Simulation summary

1. chalcopyrite MgSiN2 (#122), +4.5% uniaxial strain along [110]: PBEsol lowest optical phonon at the zone centre (negative if imaginary) 261.4 cm⁻¹, mean lattice thermal conductivity at 300 K 44.30 W/(m K), lattice thermal conductivity across the c axis at 300 K 47.81 W/(m K), lattice thermal conductivity along the c axis at 300 K 37.27 W/(m K), mean lattice thermal conductivity at 300 K with a single isotope of each element 46.33 W/(m K) [measured: unstrained MgSiN2 (Pna21): thermal conductivity = 23 W/(m K) (polycrystal, 300 K), thermal conductivity = 21.9 W/(m K) (ceramic), thermal conductivity = 23 W/(m K) (ceramic, 300 K)]
2. Al2GaB6 (R-3m): PET-OMat-S (machine-learned potential) lowest optical phonon at the zone centre (negative if imaginary) 157.5 cm⁻¹
3. intermetallic Ti3Zn (#194): PET-OMat-S (machine-learned potential) lowest optical phonon at the zone centre (negative if imaginary) 130.5 cm⁻¹
4. Au8SF6 (#148): r2SCAN lowest optical phonon at the zone centre (negative if imaginary) 16.45 cm⁻¹